Calculated properties

With r2SCAN+rVV10, we obtain for Y8P3Te4Se (R-3m) a volume of 25.9 Å³ per atom.

Calculations on Sr6Rh2NI3 (C2/m) with r2SCAN+rVV10 yield a volume of 30.5 Å³ per atom.

Calculations on cubic HfZrCoCu (F4̄3m) with r²SCAN yield a volume of 16.6 Å³ per atom.

With r²SCAN, we obtain for Sr2LaCu6 (P6/mmm) a volume of 21.6 Å³ per atom.

Calculations on dyscrasite (Ag₃Sb) (Pmm2) with r²SCAN yield a volume of 19.7 Å³ per atom. Experiment gives it a volume of 18.93 Å³/atom (diffraction).

Calculations on Li2ScAlS4 (Imma) with r²SCAN yield a volume of 16.9 Å³ per atom.

Calculations on orthorhombic Sc₆Ir₅Cu (Immm) with r²SCAN yield a volume of 16.6 Å³ per atom.

With r2SCAN+U+rVV10, we obtain for monoclinic MnHClF₂ (P2₁/m) a volume of 13.3 Å³ per atom.

Calculations on tetragonal Pd₇AlGe₂ (I4/mmm) with r²SCAN yield a volume of 15.6 Å³ per atom.

With r2SCAN+rVV10, we obtain for CeY2I6 (C2/m) a volume of 37.6 Å³ per atom.

Calculations on Li2CaNbF8 (I-4) with r²SCAN yield a volume of 11.2 Å³ per atom.

Calculations on hexagonal Ca₂Mg₃Zn₃Ge₃ (P6̄2m) with r²SCAN yield a volume of 20.5 Å³ per atom.

Calculations on orthorhombic Ca₂Fe₂O₇ (Imma) with r2SCAN+U yield a volume of 11.0 Å³ per atom.

With r2SCAN+rVV10, we obtain for orthorhombic Sr₃InP₃ (Cmce) a volume of 28.3 Å³ per atom. As measured, Sr3InP3 (Pnma) has a volume of 27.47 Å³/atom (diffraction).

Calculations on ErAuPb (F-43m) with r²SCAN yield a volume of 25.5 Å³ per atom. Experiment gives ErAuPb (F-43m) a volume of 25.00 Å³/atom (diffraction).

Calculations on Y4SnGeTe2 (I-4m2) with r2SCAN+rVV10 yield a volume of 28.5 Å³ per atom.

With r2SCAN+rVV10, we obtain for triclinic C₂₂H₁₃BrO₃ (P1̄) a volume of 10.2 Å³ per atom.

With r2SCAN+U, we obtain for rhombohedral SrMnF₆ (R3̄m) a volume of 12.4 Å³ per atom.

Calculations on tetragonal Mo₃NiRh₄ (I4/mmm) with r²SCAN yield a volume of 13.9 Å³ per atom.

With r2SCAN+rVV10, we obtain for tetragonal NaSr₂SbO (P4/mmm) a volume of 24.3 Å³ per atom.

Calculations on trigonal ordered Cs₀.₅Na₀.₅InBi (P3̄m1) with r2SCAN+rVV10 yield a volume of 35.5 Å³ per atom.

With r²SCAN, we obtain for orthorhombic N₂H₉InP₂O₈ (Fdd2) a volume of 8.9 Å³ per atom. As measured, N2H9InP2O8 (Fdd2) has a volume of 8.87 Å³/atom (295 K, diffraction).

Calculations on orthorhombic Cu₆Zn₅ (Immm) with r²SCAN yield a volume of 12.8 Å³ per atom.

With r²SCAN, we obtain for monoclinic NiAsF (P2₁) a volume of 14.4 Å³ per atom.

With r²SCAN, we obtain for hexagonal Eu₂PdSi₃ (P6/mmm) a volume of 21.4 Å³ per atom. Experimentally, it has a volume of 21.77 Å³/atom (diffraction).

With r²SCAN, we obtain for hexagonal Zr₄AuC₃ (P6₃/mmc) a volume of 15.1 Å³ per atom.

With r2SCAN+rVV10, we obtain for orthorhombic Fr₂ZnS₂ (Ibam) a volume of 32.9 Å³ per atom.

Calculations on Ba4Pt2In3 (C2/m) with r²SCAN yield a volume of 33.8 Å³ per atom.

Calculations on hexagonal Zr₂CrB₆ (P6/mmm) with r²SCAN yield a volume of 9.6 Å³ per atom.

Calculations on tetragonal Sr₄Fe₃WO₁₂ (P4/mmm) with r2SCAN+U yield a volume of 12.1 Å³ per atom.

With r²SCAN, we obtain for cubic SrPd₄Sn₁₂ (Im3̄) a volume of 25.1 Å³ per atom.

Calculations on TiNbPdAl (P4mm) with r²SCAN yield a volume of 16.0 Å³ per atom.